crystal  space group  system  theory  remark  result  expt.
TaVN2  P3m1  -3% uniaxial strain along [0001]  WC  -  density of states within about 0.4 eV of the Fermi level 0.540 states/eV per atom  -
LiIr6P4  P-6m2  on the lattice of LiCo6P4  r2SCAN  -  calculated band gap 0.00 eV  -
NaNbO2S  P4/mmm  at 15 GPa  optB88-vdW  -  calculated band gap 0.93 eV  -
NiIBr  -  2D slab  PBEsol+U  doubtful  ionization potential 5.33 eV  -
TiSi2O6  C222  -  PBEsol  -  longest distance from Ti to its first shell of neighbours 1.801 Å  -
Fe4B3  C2/c  -  PBEsol  -  formation energy -0.39 eV/atom  -
ordered W0.75Mo0.25Te2  P-6m2  -  GLLB-SC  -  hole mass (harmonic mean over directions) 0.492 m_e  -
Pb2MoWO8  I-4  -3% uniaxial strain along [110]  PBE  -  energy relative to the unstrained cell 3.743 meV/atom; uniaxial stress, positive in tension -2.579 GPa  -
monoclinic HfO2  -  +2% biaxial strain in the (001) plane, other dimensions held  HSE06@PBE  -  calculated band gap 5.78 eV  unstrained HfO2 (monoclinic, P21/c): band gap = 5.54 eV (single crystal, optical measurement quoted from earlier work)
AgBiSbI  R3m  -  LDA  doubtful  shear modulus (Hill average) 13.74 GPa; Young's modulus (Hill average) 37.08 GPa; elastic constant C11 69.78 GPa; elastic constant C12 32.03 GPa; elastic constant C13 31.02 GPa; elastic constant C33 47.44 GPa  -
wurtzite GaP  -  -0.75% biaxial strain in the (0001) plane  GW (G0W0@PBE)  -  calculated smallest direct gap 2.272 eV  GaP (P63mc): band gap = 2.19 eV (nanostructure, film, 10 K, photoluminescence excitation)
La3ScAl2O9  P4/mmm  -  PET-OMat-S (machine-learned potential)  -  volume 11.9 Å³/atom  -
Cs2BiSbTe4  C2/m  -  PET-MAD-S 1.6 (machine-learned potential)  -  formation energy -0.69 eV/atom  -
ordered AlTe0.5Se0.5  R3m  -  PBEsol+D3(BJ)  -  formation energy -0.38 eV/atom  -
TiMoS4  Pm  -  PBE+D3(BJ)  -  density of states within about 0.2 eV of the Fermi level 0.576 states/eV per atom  -
ordered Zr0.5Hf0.5Si2  P2/c  -  PBEsol  -  volume 16.0 Å³/atom  -
w-AlN  -  -0.5% biaxial strain in the (0001) plane  HSE06@PBE  -  calculated smallest direct gap 5.499 eV  unstrained AlN (wurtzite, P63mc): band gap = 6.2 eV (298 K)
OsSe2  Pnnm  -  PBE  -  shear modulus (Hill average) 92.07 GPa; Young's modulus (Hill average) 226.6 GPa; Poisson's ratio (Hill average) 0.230; longitudinal speed of sound in a polycrystal 5.102 km/s; transverse speed of sound in a polycrystal 3.020 km/s  -
In2GaAlS5O  Cm  -3.6% uniaxial strain along [010], other dimensions held  SevenNet-l3i5 (machine-learned potential)  -  energy relative to the unstrained cell 10.07 meV/atom; uniaxial stress, positive in tension -4.649 GPa  -
InGaAl2AsP2Sb  Pm  -  PBEsol  -  calculated smallest direct gap 0.228 eV  -
GeTiO3  P4mm  -  HSEsol  -  calculated smallest direct gap 3.969 eV  -
Sc2AlN3  P4/mmm  -  PBEsol  -  elastic constant C44 187.2 GPa; Poisson's ratio (Hill average) 0.191; longitudinal speed of sound in a polycrystal 10.25 km/s; transverse speed of sound in a polycrystal 6.336 km/s; elastic Debye temperature 955.0 K  -
GeSi2O6  C222  -  r2SCAN+rVV10  -  electron effective mass 0.53 m_e  -
Na2SrSnO4  P-6m2  -  PBEsol  -  hole mass (harmonic mean over directions) 2.846 m_e  -
CuO2  Fd-3m  -1% biaxial strain in the (001) plane  PBE  -  density of states within about 0.4 eV of the Fermi level 0.740 states/eV per atom; spin polarisation near the Fermi level 56.26 %; largest spin moment on one atom 0.310 μB; energy relative to the unstrained cell -0.946 meV/atom; mean in-plane stress, positive in tension 0.426 GPa  -
Nb4CN3  Imm2  -  PBE  -  density of states within about 0.2 eV of the Fermi level 0.383 states/eV per atom  -
WMoN2I2  P-6m2  -  vdW-DF-cx  -  volume 16.2 Å³/atom  -
Ge2Sc2O5  P-3m1  -  LDA  -  volume 12.4 Å³/atom  -
Sb4S3SeTe2  -  2D slab, +2.4% uniaxial strain in its plane, at right angles to a shortest lattice vector, other dimensions held  LDA  doubtful  ionization potential 5.41 eV  -
ordered Sn0.25Ge0.625Si0.125  Pm  +4.5% uniaxial strain along [100], other dimensions held  PET-OMAD-S (machine-learned potential)  -  energy relative to the unstrained cell 14.67 meV/atom; uniaxial stress, positive in tension 4.011 GPa  -
SnSe  -  2D slab, -2% biaxial strain in its plane  PBEsol  -  electron effective mass 0.10 m_e  -
Sr2ZrSnO6  P4mm  -  PBE  -  calculated smallest direct gap 2.776 eV  -